Simulation summary

Task: estimate the r²SCAN result for the (10-13) surface of CaPd5 in P6/mmm.
Answer: surface energy per unit area 1.49 J/m^2

Task: estimate the HSE06 result for monoclinic Ga$_{2}$GeB$_{2}$O$_{8}$ in P2$_{1}$/c, No. 14.
Answer: computed E$_{g}$ 5.89 eV

Q: What does r²SCAN give for orthorhombic Ni$_{3}$P in Pnma, No. 62?
A: The average volume per atom is 10.8 Å³/atom.
In experiments on Ni3P (I-4), the volume is 10.98 Å³/atom (diffraction).

Q: What does HSE06 give for cubic Li$_{3}$TeF in Pm-3m, No. 221?
A: The enthalpy of formation is -1.86 eV/atom.